{"compound": "Rb2CuAuC4", "space_group": "Pmmm, no. 47", "system": "pressurized to 1 GPa", "method": "evGW@r2SCAN", "theoretical minimum direct band gap [eV]": 3.604}
{"compound": "LuInB2O6", "space_group": "R-3", "system": "on the lattice of LuGaB2O6", "method": "mBJ", "theoretical minimum direct band gap [eV]": 6.704}
{"compound": "YCuSnSe2S", "space_group": "Cc, no. 9", "method": "GW (G₀W₀@r2SCAN)", "theoretical minimum direct band gap [eV]": 2.053}
{"compound": "LiAlTe2O8", "space_group": "C2/m, no. 12", "method": "HSE", "theoretical minimum direct band gap [eV]": 3.278}
{"compound": "MgZn4SeTe4", "space_group": "R3m, no. 160", "system": "pressurized to 4 GPa", "method": "HSE", "theoretical minimum direct band gap [eV]": 1.842}
{"compound": "NaLiZnS2", "space_group": "P3m1", "method": "r²SCAN", "theoretical minimum direct band gap [eV]": 2.506, "observed": "NaLiZnS2 (alloy, P-3m1): band gap 3.41 eV (UV-Vis transmission)"}
{"compound": "rock-salt SrO", "space_group": "Fm-3m, no. 225", "method": "v2-sregTM", "theoretical minimum direct band gap [eV]": 3.344, "observed": "smallest direct gap 5.79 eV (at X, at an unstated temperature, by optical measurements, on a single crystal)"}
{"compound": "wolframite-type MgWO4", "space_group": "P2/c, no. 13", "system": "-2% isotropic strain within the (001) plane", "method": "r2SCANh", "theoretical minimum direct band gap [eV]": 4.847, "observed": "unstrained MgWO4 (wolframite, monoclinic, P2/c): band gap 4.06 eV"}
{"compound": "ZrPbO4", "space_group": "I41md", "method": "M06-SX", "theoretical minimum direct band gap [eV]": 3.002}
{"compound": "SnSiO4", "space_group": "I41/a", "method": "GGA-PBEsol", "theoretical minimum direct band gap [eV]": 2.114}
{"compound": "CuBiZrS4", "space_group": "Imma, no. 74", "system": "pressurized to 1 GPa", "method": "optB88-vdW", "theoretical minimum direct band gap [eV]": 0.409}
{"compound": "Cs2SrI3Cl", "space_group": "Immm, no. 71", "method": "HSE", "theoretical minimum direct band gap [eV]": 4.935}
{"compound": "Ga5BP6", "space_group": "Pmm2, no. 25", "system": "fixed Ga5BAs6 cell", "method": "HISS+SOC", "theoretical minimum direct band gap [eV]": 2.179}
{"compound": "CaBiO3", "space_group": "R3, no. 146", "method": "HISS", "theoretical minimum direct band gap [eV]": 3.786}
{"compound": "BeCN2", "space_group": "I-4m2, no. 119", "system": "-2% uniaxial strain parallel to [001]", "method": "HSE", "theoretical minimum direct band gap [eV]": 5.551}
{"compound": "Ga2SiTe", "space_group": "I-42d, no. 122", "system": "+2% strain along [001], no Poisson relaxation", "method": "HSE", "theoretical minimum direct band gap [eV]": 1.558}